anti-CdI2-type OTi2 (under +2.25% shear between [0001] and [1-100]) was studied in PBEsol, where its density of states within about 0.2 eV of the Fermi energy equals 0.366 states/eV per atom, its ⟨v_F⟩ equals 3.686 10⁵ m/s, its strain-induced change in total energy equals 2.032 meV/atom and its shearing stress (τ) equals 2.397 GPa.
Al7Mn2Ni2 [C2/m] was studied in PET-OMat-S (machine-learned potential), where its Voigt–Reuss–Hill shear modulus equals 71.58 GPa, its polycrystalline Young's modulus (Hill) equals 181.8 GPa, its ν_H equals 0.270, its v_L (polycrystal) equals 7.023 km s⁻¹, its transverse wave speed c_T in a polycrystalline solid equals 3.944 km s⁻¹ and its Debye temperature from elastic constants equals 546.7 K.
Pt3W [P4/mmm] (with the lattice vectors of WNi3) was studied in PBEsol, where its density of states within about 0.2 eV of the Fermi energy equals 0.544 states/eV per atom and its ⟨v_F⟩ equals 6.533 10⁵ m/s.
Within HSE06+D3, GeO3Zn [P21/m] is found to have a mean atomic volume of 12.3 Å³/atom.
AuLaO3 [Ama2] (with the lattice vectors of LaCuO3) was studied in PBEsol, where its incompressibility equals 154 GPa.
GeO4Sn [Cmmm] (under biaxial strain of -2.4% in the (100) plane) was studied in vdW-DF-C09, where its calculated lowest direct band-gap energy E_dir equals 1.147 eV.
Experimentally, InSe (P63/mmc) has a highest zone-centre phonon of 227 cm⁻¹ (micro-Raman at room temperature). Within SevenNet-l3i5+D3(BJ) (machine-learned potential), beta-InSe [P63/mmc] (remark: without LO-TO splitting) is found to have a highest optical phonon frequency at Γ of 215 cm-1.
Sr2Ca2SiGe [Imma] (-1.5% biaxial strain in the (001) plane) was studied in HSE06, where its mean atomic volume equals 31.1 Å³/atom.